DFT results

Q: What does LDA give for neutral antisite La on the Cu sublattice (LaCu) (4-fold site) in CaLa₂Cu₄Si₄ (space group Immm) (33-atom supercell, referenced to the pure elements) (remark: doubtful: it includes the strain energy of another functional's geometry)?
A: The formation energy is 2.11 eV.

Q: What does rVV10+U+SOC give for a (112̄0)-oriented surface of EuAl₂Ge₂ (space group P3̄m1) (film 8.4 angstroms in thickness)?
A: The magnetic moment per atom is 1.39 μB/atom.

Q: What does SG4 give for Sc substituting for Ta (site 2 of 2) in Ta4NbIr5 (space group P4/mmm) (1 in 16) (remark: doubtful: it includes the strain energy of another functional's geometry)?
A: The substitutional energy is 0.07 eV.

Task: estimate the SG4 result for a neutral Au-on-Sn antisite (site 3 of 4) in Au7CuSn8 (space group P-3m1) (48-atom cell).
Answer: D(E) averaged from about 0.4 eV below to about 0.4 eV above E_F 0.347 states/eV per atom

Task: estimate the r2SCAN result for In substituting for Hg (site 1 of 2) in CdHg3Te4 (space group Amm2) (1 in 12).
Answer: unit-cell edge length a 4.704 Å, lattice parameter b 9.260 Å, unit-cell edge length c 13.16 Å, avg. dopant–NN distance (4 neighbors) 2.856 Å and relative change in volume per atom 1.032 %

Task: estimate the PBEsol result for ScAg3Zn8 (space group P3m1).
Answer: D(E) averaged from about 0.4 eV below to about 0.4 eV above E_F 0.355 states/eV per atom

Q: What does r2SCAN give for the (100) surface of MgIrGe (space group P4/nmm) (12.2 Å film)?
A: The mean distance to the closest neighbouring atom is 2.533 Å, the film thickness t from the outermost nuclear positions is 11.11 Å and the minimum atomic pair distance r_min is 2.390 Å.

Task: estimate the HSE06 result for a (112̄0)-oriented surface of Zr₄GaSnC₂ (space group P6̄m2) (film 5.0 angstroms in thickness).
Answer: computed VBM–CBM gap 0.00 eV

Q: What does PBEsol give for Mg₂Pb₃S₄Se (space group R3̄m)?
A: The orientationally averaged effective hole mass (harmonic average) is 0.272 m₀, the G_H is 32.54 GPa, the E_VRH is 83.56 GPa, the second-order elastic constant C11 is 98.43 GPa and the second-order elastic constant C12 is 41.89 GPa.

Task: estimate the r2SCAN result for a thin film exposing the (001) face of Au₆Ag₅In (t_film ≈ 12 Å, surface ∥ parent {110}_tet, Pd replacing the outermost Au).
Answer: D(E) averaged from about 0.2 eV below to about 0.2 eV above E_F 0.292 states/eV per atom

Q: What does r2SCAN give for a (101̄0)-oriented surface of Cd₂HgO₃ (space group R3̄m) (film 4.9 angstroms in thickness)?
A: The mean distance to the closest neighbouring atom is 2.047 Å, the film thickness t from the outermost nuclear positions is 6.405 Å and the minimum atomic pair distance r_min is 1.911 Å.

Task: estimate the HSE06 result for Ti substituting for Hf (TiHf) in c-Hf₃N₄ (on 1 of 12 sublattice sites).
Answer: computed maximum bandgap in the neighbourhood of the Fermi energy 1.714 eV and computed electronic gap between occupied and empty levels 1.714 eV
When undoped Hf3N4 (I-43d) is measured, the band gap is 2.05 eV (soft X-ray absorption and emission spectroscopy).